crystal & space group & case & experiment & theory & remark & computed smallest direct gap [eV] \\
\hline
Cd4SnSe5 & I4/mmm & (100) surface, 4.0 Å film & - & r²SCAN & - & 1.608 \\
zirconium dibromide(10$\bar{1}$1) & R$\bar{3}$ & 14.5 Å thin film & - & vdW-DF-cx & - & 0.396 \\
Cd2 Cu1 Ga1 S4(010) & Cm & 9.7 Å thin film & - & LDA & - & 0.780 \\
BaSrZn2Sn2 & P-3m1 & (11-20) surface, 4.6 Å film & - & HSE06 & - & 0.835 \\
RaTe & - & (110) film, about 13 Å thick, with Ba for the outermost Ra & - & PBEsol & - & 1.221 \\
Be1 S2 Se2 Zn3 & R3m & - & - & HSE03 & - & 2.687 \\
CaPb2Br6 & C2/m & sheet, 1 layer & - & rVV10 & - & 3.178 \\
Be1 C1 N2(110) & I$\bar{4}$2d & 8.1 Å thin film & - & LDA & - & 4.471 \\
matlockite-type BaFI & - & - & - & PBEsol & - & 3.782 \\
Al1 Ga2 P3 & Cc & - & - & HSEsol & - & 2.607 \\
Ba1 Na2 Se4 Si1 & I$\bar{4}$2m & - & - & PBEsol & - & 2.175 \\
Pb4 Se5 Sr1(010) & Immm & 12.2 Å thin film & - & HSE06 & - & 1.714 \\
K1 Li2 Sb1 Se4 & I$\bar{4}$2m & - & - & HSE12 & - & 2.672 \\
Hf1 Pt1 Se2 Te2 & Cm & atomically thin sheet, 3-layer & - & r2SCAN+D3(BJ) & doubtful: the gap is so narrow that the bands may be crossed or inverted & 0.517 \\
CdZn2Te3 & Imm2 & - & - & r²SCAN & - & 1.483 \\
Bi3 S2 Sb3 Te7 & P1 & atomically thin sheet, 1L & - & mTASK & - & 1.606 \\
Cd1 In1 Sb1 Se1(11$\bar{2}$0) & R3m & 13.4 Å thin film & - & TASK & - & 1.643 \\
Cd1 K1 Na1 S4 Sn1(100) & I$\bar{4}$ & 7.0 Å thin film & - & SCAN+rVV10 & - & 2.456 \\
delafossite CuGaO2 & R-3m & - & CuGaO2 (Pna21): band gap 1.47 eV (powder, diffuse reflectance absorption edge) & HISS+SOC & - & 4.826 \\
Cs1 F6 Li1 Ti1 & P312 & - & - & HSE06 & - & 7.062 \\
GaAl4PAs4 & Imm2 & (010) surface, 10.0 Å film & - & HSEsol & - & 2.039 \\
YAgSe2 & P-421m & - & - & LDA & - & 0.843 \\
Ge1 Se1 Sn1 Te1(11$\bar{2}$0) & R3m & 6.3 Å thin film & - & HSE06@PBE & - & 1.298 \\
Mg2 Se1 Te1(110) & P4/mmm & 11.4 Å thin film & - & HSEsol & - & 1.880 \\
gallium vanadate(110) & Cmcm & 4.6 Å thin film & - & HSE03 & - & 3.760 \\
BaHOBr & Pnma & (010) surface, 8.6 Å film & - & HSEsol+SOC & - & 5.289 \\
Al2BAs3 & Imm2 & (010) surface, 22.8 Å film & - & HSE12 & - & 1.735 \\
LISe(10$\bar{1}$0) & R$\bar{3}$m & 5.6 Å thin film & bulk LiInSe2 (orthorhombic, Pna21): band gap 2.86 eV (direct) & HSEsol & - & 1.397 \\
C1 I2 Y2 & P$\bar{3}$m1 & atomically thin sheet, 3-layer & - & HSE06+D3 & - & 1.605 \\
Ge1 Se1 Te3 Zr1 & Cmc2$_{1}$ & atomically thin sheet, 2-layer & - & r2SCAN+D3(BJ)-ATM & - & 1.077 \\
Ag2 S1 Te1(110) & Cmc2$_{1}$ & 4.1 Å thin film & - & r²SCAN & - & 2.022 \\
α-lead(IV) oxide(010) & - & 5.9 Å thin film & - & PBEsol & - & 0.565 \\